Simulation summary

Ca2MnI6 in P-31m, trigonal, 1 GPa; rev-vdW-DF2; highest spin moment of any atom: 4.332 μ_B; MAE (positive for easy axis): -0.009 meV atom⁻¹; MCA energy density (+ easy axis, − easy plane): -0.041 MJ/m³; local orbital moment on the most magnetic species: 0.028 μ_B
RbCoCrF6 in P312, trigonal; DFT-r2SCAN; highest spin moment of any atom: 2.857 μ_B
K2FeRuO6 in R3m, rhombohedral, uniaxially strained by -1% along [0001]; DFT-HSE06; highest spin moment of any atom: 1.904 μ_B
CrCl2 in P21; rVV10; highest spin moment of any atom: 3.463 μ_B [observed: CrCl2 (distorted rutile, Pnnm): ordered moment 3.86 μB (for Cr)]
Fe8GaC4 in I4/m, tetragonal; DFT-HSE06; highest spin moment of any atom: 2.272 μ_B
Sr2UCu2S5 in C2/m, monoclinic, [001]–[010] shear strain: +1.5%; DFT-PBEsol; highest spin moment of any atom: 1.948 μ_B; E_strain: 0.459 meV atom⁻¹; σ_shear: 0.472 GPa
CsRb2MnO4 in I-42m, tetragonal; ωB97X; highest spin moment of any atom: 1.742 μ_B
beta-nickel(II) oxalate; DFT-r2SCAN; highest spin moment of any atom: 1.691 μ_B; median energy of optical transitions: 9.151 eV
CdCr2VO6 in R3, rhombohedral, R3 ordered phase, 12% dissimilar pairs; DFT-HSE06; highest spin moment of any atom: 2.894 μ_B
Cu2GaFeO4 in P-6m2, hexagonal, [1-100]–[0001] shear strain: +0.75%; DFT-HSE06; highest spin moment of any atom: 4.172 μ_B; E_strain: 0.052 meV atom⁻¹; σ_shear: 0.197 GPa
CrMnSb2O8 in Cmmm, orthorhombic, [010]–[100] shear strain: +0.75%; DFT-r2SCAN; highest spin moment of any atom: 3.708 μ_B; E_strain: 0.073 meV atom⁻¹; σ_shear: 0.286 GPa
FePO4 in C2; DFT-HSE06; highest spin moment of any atom: 4.198 μ_B [observed: FePO4 (Pnma): ordered moment 4.15 μB (for Fe, at 2 K, by neutron diffraction, on a powder)]
Cu4O3 in I41/amd, -1.6% biaxial strain in the (110) plane; DFT-HSE06; highest spin moment of any atom: 0.724 μ_B [observed: unstrained Cu4O3 (I41/amd): ordered moment 0.46 μB (single crystal, for Cu, single-crystal neutron diffraction)]
Rh2O3(II)-type Fe2O3 in Pbcn, -1.5% biaxial strain in the (100) plane; DFT-r2SCAN; highest spin moment of any atom: 4.177 μ_B; E_strain: 4.508 meV atom⁻¹; mean in-plane stress σ_∥ (positive = tensile): -4.625 GPa [observed: unstrained Fe2O3 (α, corundum, R-3c): ordered moment 5 μB (for Fe)]
Sc3CoIn2 in P4/mmm, at 10 GPa; TASK (remark: doubtful); highest spin moment of any atom: 1.209 μ_B
Ta2VS2Se4 in P3m1, trigonal; mBEEF; highest spin moment of any atom: 1.362 μ_B
YUO4 in P4/mmm, tetragonal, +2.4% isotropic strain within the (001) plane; DFT-PBEsol; highest spin moment of any atom: 1.085 μ_B; E_strain: 20.28 meV atom⁻¹; mean in-plane stress σ_∥ (positive = tensile): 10.87 GPa
VGaF3 in Pm-3m, -1% biaxial strain in the (001) plane; r2SCAN+rVV10; highest spin moment of any atom: 2.342 μ_B; E_strain: 1.802 meV atom⁻¹; mean in-plane stress σ_∥ (positive = tensile): -2.148 GPa
TiFePb in P6_3/mmc, hexagonal; DFT-PBEsol (remark: not the ground state; doubtful); highest spin moment of any atom: 1.427 μ_B
FeCuAl in P4/nmm, tetragonal, 90° spiral spin structure; DFT-PBEsol; highest spin moment of any atom: 1.533 μ_B; energy relative to the FM-initialized state: 151.3 meV per Fe atom; DOS near E_F (about ±0.4 eV): 0.770 states/eV per atom
spinel CoFe2O4 in Fd-3m, at 1.5 GPa; DFT-r2SCAN; highest spin moment of any atom: 4.130 μ_B
rhombohedral BFO, [1-100]–[11-20] shear strain: +5.4%; PBEsol+U; highest spin moment of any atom: 4.146 μ_B [observed: unstrained BiFeO3 (perovskite, R3c): ordered moment 3.7 μB (for Fe, neutron diffraction)]
Ge2MnSe4 in C2/m, monoclinic, 120° spiral spin structure; DFT-HSE06; highest spin moment of any atom: 3.926 μ_B
Hf2VS6 in R-3, rhombohedral, +3% isotropic strain within the (0001) plane; rMGGAC; highest spin moment of any atom: 1.135 μ_B
LiCr2IO6 in R3, rhombohedral; DFT-PBEsol; highest spin moment of any atom: 2.603 μ_B
CaFeOTe in P2_1/m, monoclinic, +2% equibiaxial strain in (001), other strain components zero; DFT-PBEsol; highest spin moment of any atom: 3.141 μ_B; E_strain: 5.949 meV atom⁻¹; mean in-plane stress σ_∥ (positive = tensile): 2.448 GPa
Cu4CoSn2S7 in C2, monoclinic; PBEsol+SOC (remark: not the ground state); highest spin moment of any atom: 2.106 μ_B; maximum absolute local orbital moment: 0.151 μ_B
CdMnTe2 in Cm, monoclinic, -2% isotropic strain within the (001) plane; DFT-PBEsol; highest spin moment of any atom: 4.083 μ_B; E_strain: 5.222 meV atom⁻¹; mean in-plane stress σ_∥ (positive = tensile): -1.308 GPa
C20H14MnO10 in P-1, triclinic; LDA+U; highest spin moment of any atom: 4.583 μ_B
Ta2Ag9Ni in P4/mmm, tetragonal; HISS (remark: doubtful); highest spin moment of any atom: 1.857 μ_B
SrMnSn in P4/nmm, tetragonal, 2 GPa; DFT-HSE06; highest spin moment of any atom: 4.300 μ_B
LiCrS2 in C2/m, monoclinic, 6 GPa; AM05; highest spin moment of any atom: 2.568 μ_B [observed: LiCrS2 (P-3m1) at ambient pressure: ordered moment 2.26 μB (for Cr, by neutron scattering)]